DFT results

PET-OMat-S (machine-learned potential) predicts that HgCuAgSiTe<sub>4</sub> (I-4, #82) has a lowest optical phonon at the zone centre (negative if imaginary) of 28.64 cm⁻¹. LDA gives Rh<sub>2</sub>Sc<sub>3</sub>Mg<sub>3</sub> (P-62m, #189) a volume of 18.8 Å³/atom. DD-RSH-CAM predicts that Ge<sub>3</sub>TiO<sub>8</sub> (Pmmm, #47) has a calculated band gap of 4.51 eV. HSE06 gives elpasolite GaKCs<sub>2</sub>F<sub>6</sub> a calculated smallest direct gap of 8.489 eV. MACE-MPA-0 (machine-learned potential) gives AuTa (Cmme, #67) an energy of formation of -0.10 eV/atom. In the lab, Ag3PO4 (P-43n) shows a volume of 13.68 Å³/atom (diffraction). LDA gives Ag<sub>3</sub>PO<sub>4</sub> (silver orthophosphate) (I-42m, #121) a volume of 13.4 Å³/atom. LDA predicts that Ni3S (Cmcm) (+4.5% biaxial strain in the (001) plane, other dimensions held) has a density of states within about 0.2 eV of the Fermi level of 1.179 states/eV per atom. PBEsol predicts that PbNi<sub>2</sub>Pt (I-4m2, #119) (remark: without LO-TO splitting) has a top optical phonon of 189 cm-1. HSE06 predicts that TiHfPb<sub>2</sub>O<sub>6</sub> (Imm2, #44) (at 8 GPa) has a volume of 13.3 Å³/atom. SevenNet-0 (machine-learned potential) gives Ag<sub>2</sub>AcBSe<sub>2</sub>S<sub>2</sub> (C2, #5) an energy of formation of -0.79 eV/atom. Measurements on GaSe (P-6m2) find a thermal conductivity of 2 W/(m K) (single crystal, along c, 300 K, read from curves of Guseinov & Rasulov 1966). r2SCAN+D3(BJ) predicts that γ′-gallium selenide (R-3m, #166) (remark: doubtful) has a lattice thermal conductivity along the c axis at 300 K of 1.845 W/(m K). r2SCAN predicts that HgNa<sub>4</sub>Sb<sub>2</sub> (R-3m, #166) has a lattice constant a of 5.398 Å, a lattice constant c of 28.09 Å, a density of 3.768 g/cm³ and a mean distance to the nearest neighbour of 2.973 Å. r2SCAN predicts that Hf3Si4C7 (R3m) (on the lattice of Ti3Si4C7) has a mean distance to the nearest neighbour of 1.901 Å and a mean distance from the Hf site to its 4 nearest neighbours of 2.056 Å. r2SCAN gives ZrMg<sub>2</sub>O<sub>4</sub> (Imma, #74) a lowest optical phonon at the zone centre (negative if imaginary) of 96.18 cm⁻¹, a mean electronic relative permittivity of 3.444 and a long-wavelength refractive index (mean over directions) of 1.856. HSEsol predicts that CuNiRhHf (Pmmm, #47) has a density of states within about 0.2 eV of the Fermi level of 0.229 states/eV per atom and a mean Fermi velocity of 3.450 10⁵ m/s. EAM (force field) predicts that Al<sub>3</sub>Ti<sub>4</sub> (P6/mmm, #191) (+4.5% shear strain between [1-100] and [0001]) (remark: doubtful: it relaxed to a cell whose proportions differ from the given one's by over 8%; without LO-TO splitting) has a top optical phonon of 409 cm-1. HSE06 gives RhIrBaO<sub>6</sub> (P312, #149) (-1% uniaxial strain along [0001]) a volume of 14.7 Å³/atom. Experimentally, unstrained ZnGeN2 (orthorhombic, Pna21) has a band gap of 3.3 eV. B3PW91 gives orthorhombic zinc germanium nitride (+2.25% biaxial strain in the (001) plane) a calculated smallest direct gap of 3.342 eV. HSE06 gives Sr4Ag (Pm-3m) an energy of formation of -0.07 eV/atom. r2SCAN predicts that GaHf<sub>3</sub>N<sub>2</sub> (Immm, #71) has a volume of 14.3 Å³/atom. As measured, unstrained AgGaO2 (α, delafossite, R-3m) has a band gap of 2.38 eV. M05-2X gives 3R-silver gallium oxide (+3% uniaxial strain along [1-100]) a calculated band gap of 5.72 eV. In experiments on unstrained CdSe (sphalerite, F-43m), the band gap is 1.7 eV (300 K, direct). HSE06 predicts that cubic cadmium selenide (F-43m, #216) (+1.5% uniaxial strain along [110]) has a calculated band gap of 1.43 eV. r2SCAN predicts that Ga<sub>2</sub>LiRbS<sub>4</sub> (I-4, #82) has a volume of 23.8 Å³/atom. HSE06 predicts that AlInCdSe<sub>3</sub>Te (P1, #1) has a calculated band gap of 2.13 eV. TM gives Ag<sub>2</sub>MgSiSe<sub>4</sub> (I-42m, #121) (-1.5% uniaxial strain along [001]) an energy relative to the unstrained cell of 0.479 meV/atom and a uniaxial stress, positive in tension of -0.395 GPa. PET-MAD-S 1.6 (machine-learned potential) predicts that BaMgSe2 (R3m) has an elastic constant C44 of 28.45 GPa, a Poisson's ratio (Hill average) of 0.266, a longitudinal speed of sound in a polycrystal of 4.251 km/s, a transverse speed of sound in a polycrystal of 2.399 km/s and an elastic Debye temperature of 263.1 K. DD-r2SCANH predicts that GaTlSSe (C2/m, #12) (+3% uniaxial strain along [100], other dimensions held) has a calculated band gap of 1.12 eV. MACE-MPA-0+D3(BJ) (machine-learned potential) predicts that Mg<sub>2</sub>GeSiN<sub>4</sub> (I-4, #82) has a lowest optical phonon at the zone centre (negative if imaginary) of 255.2 cm⁻¹. SevenNet-0 (machine-learned potential) predicts that MgHgZn2TeSe3 (Cm) has a volume of 27.7 Å³/atom. r2SCAN gives Zn<sub>2</sub>MgSeTe<sub>2</sub> (Imm2, #44) a density of 4.836 g/cm³, a mean distance to the nearest neighbour of 2.548 Å, a lattice constant a of 4.304 Å, a lattice constant b of 12.83 Å, a lattice constant c of 6.086 Å and a mean distance from the Mg site to its 4 nearest neighbours of 2.691 Å. As measured, unstrained MgTiO3 (R-3) has a volume of 10.26 Å³/atom (diffraction). MACE-MPA-0 (machine-learned potential) predicts that LiNbO3-type magnesium titanate (-1% biaxial strain in the (10-10) plane) has a volume of 10.5 Å³/atom. HSE06 predicts that 3R-copper indium oxide has a calculated band gap of 1.70 eV.